{"compound": "titanium oxide Ti2O3", "space_group": "P21, No. 4", "method": "r²SCAN+U", "atomic volume [A^3/atom]": 11.2, "expt.": "Ti2O3 (R-3c): volume 10.44 Å³/atom (diffraction)"}
{"compound": "yttrium chromium telluride Y6CrTe2", "space_group": "P-62m, No. 189", "method": "r2SCAN", "atomic volume [A^3/atom]": 28.2}
{"compound": "FeAgAl2", "space_group": "P4/mmm", "method": "r2SCAN", "atomic volume [A^3/atom]": 13.9}
{"compound": "lanthanum gold germanide LaAuGe", "space_group": "P63mc, No. 186", "method": "r2SCAN", "atomic volume [A^3/atom]": 23.9, "expt.": "volume 23.45 Å³/atom (diffraction)"}
{"compound": "barium copper niobium nitride BaCu2NbN3", "space_group": "Cm, No. 8", "system": "NM calculation", "method": "r2SCAN", "atomic volume [A^3/atom]": 14.8}
{"compound": "AgSc2O2(PO4)", "space_group": "P-1, No. 2", "method": "r²SCAN+rVV10", "atomic volume [A^3/atom]": 11.7}
{"compound": "Mn4RhIr", "space_group": "P4/mmm", "method": "r2SCAN", "atomic volume [A^3/atom]": 14.1}
{"compound": "cadmium manganese selenide CdMn3Se4", "space_group": "Pmma, No. 51", "method": "r²SCAN+rVV10", "atomic volume [A^3/atom]": 20.5}
{"compound": "Bi2TeSe5", "space_group": "P1", "method": "r²SCAN+rVV10", "atomic volume [A^3/atom]": 29.6}
{"compound": "scandium palladium hydride Sc7Pd3H8", "space_group": "P63mc, No. 186", "method": "r2SCAN", "atomic volume [A^3/atom]": 12.5}
{"compound": "Nb8Si", "space_group": "Immm", "method": "r2SCAN", "atomic volume [A^3/atom]": 17.6}
{"compound": "GeS2", "space_group": "P42/nmc, No. 137", "method": "r²SCAN+rVV10", "atomic volume [A^3/atom]": 22.2, "expt.": "GeS2 (I-42d): volume 22.88 Å³/atom (diffraction)"}